We ran HSE06 on Ta₃V₃Si₂ [#155] and found that its formation energy is -0.4 eV per atom. When MgZrSb [#139] is calculated with rev-vdW-DF2 (remark: doubtful: it includes the strain energy of another functional's geometry), the formation energy is -0.5 eV per atom. When Lu4SnGeTe2 [I-4] is calculated with HSE06, the formation energy is -0.6 eV per atom. When AuSn₂ [#15] is calculated with vdW-DF2 (remark: doubtful: it includes the strain energy of another functional's geometry), the formation energy is 0.1 eV per atom. Experiment gives AuSn2 (Pbca) a formation enthalpy of -42.61 kJ/mol (solution calorimetry).